First-principles data

Compound & Space group & Method & Bulk modulus B [GPa] & measured \\
\hline
Ir (iridium) & - & HSEsol & 424 & bulk modulus = 326 GPa (powder, synchrotron XRD in diamond anvil cell) \\
MgFe$_2$O$_4$ (magnesium ferrite) & Imma & r²SCAN+U, Reuss's bound at 300 K & 177 & MgFe2O4 (spinel, Fd-3m): bulk modulus = 170.5 GPa (300 K, powder XRD equation of state) \\
rock-salt chromium(III) nitride & - & PBEsol & 278 & bulk modulus = 257 GPa (powder, 300 K, synchrotron X-ray diffraction in a large-volume press) \\
rutile zinc(II) fluoride & - & BLYP & 90 & bulk modulus = 105.15 GPa (rutile, 296 K, adiabatic, Hill average from single-crystal elastic constants, ultrasonic pulse) \\
geikielite (MgTiO3) & R-3 & BEEF-vdW, under hydrostatic pressure & 155 & bulk modulus = 161 GPa (single crystal, high-pressure single-crystal X-ray diffraction) \\
inverse spinel diiron nickel tetraoxide & Imma & r²SCAN+U, Reuss's bound at 300 K & 191 & NiFe2O4 (Fd-3m): bulk modulus = 198.2 GPa (single crystal, from measured single-crystal elastic constants) \\
CuCrO$_2$ (copper(I) chromite) & R$\bar{3}$m & r²SCAN+U, Reuss's bound, as under hydrostatic pressure & 161 & bulk modulus = 156.7 GPa (powder, high-pressure X-ray diffraction) \\
tetragonal thallium indium selenide & - & LAK & 24 & - \\